## MnPtAs (F-43m), spins alternating (111) planes
DFT (PBE) results
remark: doubtful: it includes the strain energy of another functional's geometry
energy relative to the ferromagnetic start: 133.8 meV per Mn atom

## La2PbSnO6 (R-3), -1% biaxial strain in the (0001) plane
DFT-LDA results
theoretical smallest direct gap: 2.752 eV

## orthorhombic Co2Ge4LaY (Immm)
DFT (PBE) results
volume: 18 Å³/atom

## orthorhombic AsCuIP (Pmm2)
PBEsol+SOC results
density of states within about 0.2 eV of the Fermi level: 0.377 states/eV per atom
mean Fermi velocity: 7.022 10⁵ m/s

## InCl (Cmcm), +2.4% uniaxial strain along [010], other dimensions held
DFT (PBEsol) results
remark: without LO-TO splitting
highest zone-center phonon frequency: 126 cm-1

## trigonal Al2NP (P3m1), -1.5% (0001) biaxial strain
PET-OMat-S (machine-learned potential) results
energy relative to the unstrained cell: 3.948 meV/atom
mean in-plane stress, positive in tension: -2.864 GPa

## orthorhombic HfO8Ti3 (Cmmm), +1.5% [010] uniaxial strain
DFT (PBE) results
volume: 11 Å³/atom

## monoclinic Al4BGaN6 (Cm), at a pressure of 3 GPa
HSE06@PBE results
theoretical smallest direct gap: 4.862 eV

## BaTiO3 (Pm-3m), on the lattice of BaSnO3
DFT (PBEsol) results
shear modulus (Hill average): 83.73 GPa
Young's modulus (Hill average): 199.7 GPa
elastic constant C11: 189.5 GPa
elastic constant C12: 67.48 GPa
elastic constant C44: 103.5 GPa
experiment: unstrained BaTiO3 (cubic, Pm-3m): Young's modulus = 120 GPa (ceramic, above Tc), C11 = 214 GPa, C12 = 140 GPa, C44 = 108 GPa (single crystal, paraelectric phase); unstrained BaTiO3 (tetragonal, P4mm): shear modulus = 67 GPa (293 K, polycrystal average from single-crystal data)

## orthorhombic Ag3Al4La2Pd3 (Amm2), -0.8% (100) biaxial strain
PET-MAD-S 1.6 (machine-learned potential) results
volume: 19 Å³/atom

## CoAs (Cmc21)
PET-OMat-S (machine-learned potential) results
formation energy: -0.3 eV/atom
experiment: CoAs (Pnma): formation enthalpy = -56.9 kJ/mol

## orthorhombic Ge2O6SiZr (Pmm2)
HSE06@PBE results
theoretical smallest direct gap: 3.437 eV

## MgCdTe2 (P-4m2)
HSE06@PBE results
theoretical band gap: 2.1 eV

## body-centered cubic Nb
WC results
volume: 18 Å³/atom
experiment: volume = 18.56 Å³/atom (diffraction)

## hexagonal MoS4Sn (P-6m2), +0.75% (0001) biaxial strain
PBE+D3(BJ) results
remark: doubtful: the gap is so narrow that the bands may be crossed or inverted
theoretical smallest direct gap: 1.114 eV

## rhombohedral N5Nb2Zr3 (R-3m), at a pressure of 3 GPa
MACE-MPA-0 (machine-learned potential) results
volume: 12 Å³/atom

## rhombohedral La2O6ZnZr (R-3)
DFT (PBEsol) results
mean electron effective mass: 1.82 m_e

## tetragonal Ga8Lu2Pd (P4/mmm)
DFT (r2SCAN) results
density of states within about 0.4 eV of the Fermi level: 0.302 states/eV per atom

## MnP (P63/mmc)
DFT (PBEsol) results
remark: not the ground state; doubtful: it relaxed to a cell whose proportions differ from the given one's by over 8%
volume: 12 Å³/atom
experiment: MnP (Pnma): volume = 12.34 Å³/atom (diffraction)

## rock-salt NdS, +1.2% [001] uniaxial strain
DFT (PBEsol) results
theoretical band gap: 0.0 eV
experiment: unstrained NdS (NaCl type, Fm-3m): band gap = 0 eV (a metal, no gap)

## orthorhombic O6SnTi2 (C222), fixed GeTi2O6 cell
DFT (PBE) results
mean distance to the nearest neighbour: 1.801 Å
mean distance from the Sn site to its 4 nearest neighbours: 1.923 Å

## beta-Si3N4 (P63/m)
PBE+D3 results
remark: doubtful: it includes the strain energy of another functional's geometry
energy relative to the Fd-3m structure: -85.63 meV/atom

## CaAgNiP2 (I-4m2)
DFT (PBEsol) results
density of states within about 0.2 eV of the Fermi level: 0.260 states/eV per atom

## SrPbHf2O6 (P4/mmm)
vdW-DF-cx results
theoretical smallest direct gap: 3.176 eV

## tetragonal Ca2H6Zn (I4/mmm)
DFT (PBEsol) results
remark: without LO-TO splitting
highest zone-center phonon frequency: 1409 cm-1

## Na14Co2O9 (P-3)
PBE+U results
volume: 14 Å³/atom

## trigonal Re2S3Se (P3m1)
PBE+D3(BJ) results
volume: 17 Å³/atom

## cubic CoFeNi6 (Fm-3m)
PET-OMat-S (machine-learned potential) results
remark: without LO-TO splitting
highest zone-center phonon frequency: 296 cm-1

## trigonal As2CdSi (P3m1)
PET-MAD-S 1.6 (machine-learned potential) results
formation energy: 0.0 eV/atom
experiment: As2CdSi (I-42d): formation enthalpy = -74.5 kJ/mol

## trigonal CdTe3Zn2 (P3m1), -1% [1-100] uniaxial strain
DFT (PBE) results
remark: doubtful
mean electronic relative permittivity: 9.159
long-wavelength refractive index (mean over directions): 3.026

## Al2GaIn3Se4Te2, 2D slab, +3% uniaxial strain along the shortest lattice vector
PBE+D4 results
mean electron effective mass: 0.21 m_e

## hexagonal MoSe2Te2W (P-6m2), +2.25% [1-100] uniaxial strain
HSE06@PBE results
theoretical smallest direct gap: 1.065 eV